First-principles data

Within HSE06 hybrid DFT, a neutral In interstitial in Ag6InAl in R-3 (32-atom cell) is found to have a density of states within about 0.4 eV of the Fermi level of 0.240 states/eV per atom.
CuZnBi in F-43m was studied in r2SCAN meta-GGA, where its density of states within about 0.4 eV of the Fermi level equals 0.300 states/eV per atom.
Within r2SCAN meta-GGA, the point defect Zr_Nb (14-fold site) in Ta2Nb2W7Mo in No. 156 (on 1 of 6 sublattice sites) is found to have a density of states within about 0.4 eV of the Fermi level of 0.497 states/eV per atom.
Ti3Cu3O in Fd-3m was studied in r2SCAN+rVV10, where its density of states within about 0.4 eV of the Fermi level equals 0.856 states/eV per atom.
Within SG4, the point defect v_Cu× (site 4 of 7) in Cu14ZnGe in No. 38 (48-atom supercell) is found to have a density of states within about 0.4 eV of the Fermi level of 0.310 states/eV per atom.
MnReAl in No. 107 was studied in rSCAN, where its density of states within about 0.4 eV of the Fermi level equals 0.562 states/eV per atom.
The point defect Ni_Ir in TiIrCoAl in No. 216 (on 1 of 8 sublattice sites) was studied in r2SCAN+rVV10, where its density of states within about 0.4 eV of the Fermi level equals 0.296 states/eV per atom, its spin polarisation near the Fermi level equals 91.47 %, its net spin moment of the cell equals 9 μB and its largest spin moment on one atom equals 1.319 μB.
Within optB86b-vdW, the point defect Te_S in Ag2CuSbS4 in No. 121 (on 1 of 16 sublattice sites) is found to have a density of states within about 0.4 eV of the Fermi level of 0.224 states/eV per atom.
The point defect Ga_Sn (6-fold site) in Nb10Sn7 in No. 162 (on 1 of 14 sublattice sites) was studied in HISS, where its density of states within about 0.4 eV of the Fermi level equals 0.435 states/eV per atom.
The point defect Mo_Sc (next to 5 As and 1 Te) in Sc4As3Te in No. 65 (on 1 of 16 sublattice sites) was studied in DFT (PBEsol), where its density of states within about 0.4 eV of the Fermi level equals 0.348 states/eV per atom.
Within r2SCAN meta-GGA, the point defect As_Sn in RhSn2 in No. 140 (As doping level: 25%) is found to have a density of states within about 0.4 eV of the Fermi level of 0.421 states/eV per atom.
Ti6IrPd in Pm-3 was studied in HSE06 hybrid DFT, where its density of states within about 0.4 eV of the Fermi level equals 0.953 states/eV per atom.
Within r2SCAN+SOC, La3PdGe3 in Imm2 is found to have a density of states within about 0.4 eV of the Fermi level of 0.675 states/eV per atom.
The point defect H_i× in Ag6ZnGa in No. 123 (32-atom supercell) was studied in DFT (PBEsol), where its density of states within about 0.4 eV of the Fermi level equals 0.272 states/eV per atom.
When NiCr2O4 (Fddd) is measured, the ordered moment is 1.83 μB (for Ni, 2 K, neutron powder diffraction). Within BEEF-vdW, nickel chromite in No. 141 is found to have a density of states within about 0.4 eV of the Fermi level of 1.006 states/eV per atom, a spin polarisation near the Fermi level of 2.51 % and a largest spin moment on one atom of 2.688 μB.
The point defect S_Se (3-fold site) in Sb5Se8 in No. 216 (on 1 of 32 sublattice sites) was studied in DFT (PBEsol), where its density of states within about 0.4 eV of the Fermi level equals 0.250 states/eV per atom.
Within revTPSS, the point defect v_Ag× (site 4 of 5) in MgAg12Sn3 in No. 123 (32-atom supercell) is found to have a density of states within about 0.4 eV of the Fermi level of 0.327 states/eV per atom.
BaAgZn2Ga in No. 5 was studied in AM05, where its density of states within about 0.4 eV of the Fermi level equals 0.507 states/eV per atom.
Within r2SCAN+D3(BJ), Hf4S4Se3Te in P3m1 is found to have a density of states within about 0.4 eV of the Fermi level of 0.185 states/eV per atom.
Within HSE06 hybrid DFT, ZrTi2Pt9 in No. 123 (remark: doubtful: the average over energy may be far from the value at the Fermi level itself, and can even change the other way) is found to have a density of states within about 0.4 eV of the Fermi level of 0.287 states/eV per atom.
The point defect Re_Pt (10-fold site) in Pt3Ge2 in No. 63 (Re doping level: 16.7%) was studied in DFT-LDA, where its density of states within about 0.4 eV of the Fermi level equals 0.501 states/eV per atom.
The point defect Fe_Ti in alpha-titanium(III) oxide (on 1 of 16 sublattice sites) was studied in r2SCAN meta-GGA, where its density of states within about 0.4 eV of the Fermi level equals 0.491 states/eV per atom, its spin polarisation near the Fermi level equals -12.87 %, its net spin moment of the cell equals 3.784 μB and its largest spin moment on one atom equals 3.479 μB.
N substituting for C (site 2 of 2) in Ti4C3S in P63/mmc (16.7% N) was studied in TM, where its density of states within about 0.4 eV of the Fermi level equals 0.359 states/eV per atom.
The point defect Sc_Hf in MgHfZrPd in No. 99 (on 1 of 8 sublattice sites) was studied in r2SCAN+SOC, where its density of states within about 0.4 eV of the Fermi level equals 0.558 states/eV per atom.
Within MS-PBEl, Y2Pd5Si2 in P4/mmm is found to have a density of states within about 0.4 eV of the Fermi level of 0.342 states/eV per atom.
Within DFT (PBEsol), the point defect v_Ni× (5-fold site) in Y2MnNi3Ga4 in No. 115 (30-atom supercell) is found to have a density of states within about 0.4 eV of the Fermi level of 0.674 states/eV per atom, a spin polarisation near the Fermi level of -10.73 %, a net spin moment of the cell of 7.704 μB and a largest spin moment on one atom of 2.775 μB.
Zr substituting for Ca in CaYAuSn in F-43m (25% Zr) was studied in r2SCAN+SOC, where its density of states within about 0.4 eV of the Fermi level equals 0.545 states/eV per atom.
Within rSCAN, the point defect Pd_Pt× (site 2 of 4) in Pt9Pd2Au in No. 123 (24-atom supercell) is found to have a density of states within about 0.4 eV of the Fermi level of 1.419 states/eV per atom.
The point defect Cu_Si in Ir2Si in No. 62 (Cu doping level: 12.5%) was studied in r2SCAN meta-GGA, where its density of states within about 0.4 eV of the Fermi level equals 0.493 states/eV per atom.
Within HISS, Sn2Si5C2Ge5 in P1 is found to have a density of states within about 0.4 eV of the Fermi level of 0.073 states/eV per atom.
Pt2Te3 in No. 166 was studied in HSE06+D3(BJ), where its density of states within about 0.4 eV of the Fermi level equals 0.204 states/eV per atom.
The point defect Zr_Hf in Hf2C in No. 227 (on 1 of 32 sublattice sites) was studied in DFT (PBEsol), where its density of states within about 0.4 eV of the Fermi level equals 0.376 states/eV per atom.